Computed values

## CaInGeH (space group P3m1, #156)
SevenNet-l3i5 (machine-learned potential) results
remark: doubtful: it relaxed to a cell whose proportions differ from the given one's by over 8%
G$_{VRH}$: 13.50 GPa
Young's modulus (Voigt–Reuss–Hill average): 36.56 GPa
single-crystal elastic constant C11: 74.98 GPa
single-crystal elastic constant C12: 35.66 GPa
single-crystal elastic constant C13: 30.06 GPa
single-crystal elastic constant C33: 47.31 GPa

## BeAg₂GeTe₃Se (space group P1), on the lattice of BeAg2SnTe3Se
PET-OMAD-S (machine-learned potential) results
lowest zone-center optical phonon frequency (negative if imaginary): 33.28 cm⁻¹

## SrTiF6 (space group R-3m), -2.25% biaxial strain in the (0001) plane, other dimensions held
r2SCAN results
remark: without LO-TO splitting
highest-frequency Γ mode without LO–TO splitting: 655 cm⁻¹

## γ-CuI (space group F$\bar{4}$3m, #216)
r2SCAN+D3(BJ) results
average volume per atom: 26.7 A^3/atom
experiment: volume = 27.74 Å³/atom (diffraction)

## Ga$_5$Al$_3$P$_5$As$_3$ (space group P3m1, #156)
PET-OMAD-S (machine-learned potential) results
direction-averaged lattice contribution to the thermal conductivity at 300 K: 27.82 W/m-K
κ$_{lat}$ ⊥ c at 300 K: 33.24 W/m-K
phonon thermal conductivity along the c-axis at 300 K: 17.00 W/m-K
directionally averaged lattice thermal conductivity at 300 K without isotope scattering: 28.36 W/m-K

## 4H-ZnS, ε_[0001] = +1.6%, uniaxial
r2SCAN results
average volume per atom: 19.7 A^3/atom
experiment: unstrained ZnS (4-layer polytype, P63mc): volume = 19.81 Å³/atom (diffraction)

## Ba$_3$MgAg$_2$ (space group P4/mmm, #123)
PBEsol results
average volume per atom: 34.3 A^3/atom

## TaNbAl$_6$ (space group P4/mmm, #123)
BEEF-vdW results
calculated electronic band gap: 0.00 eV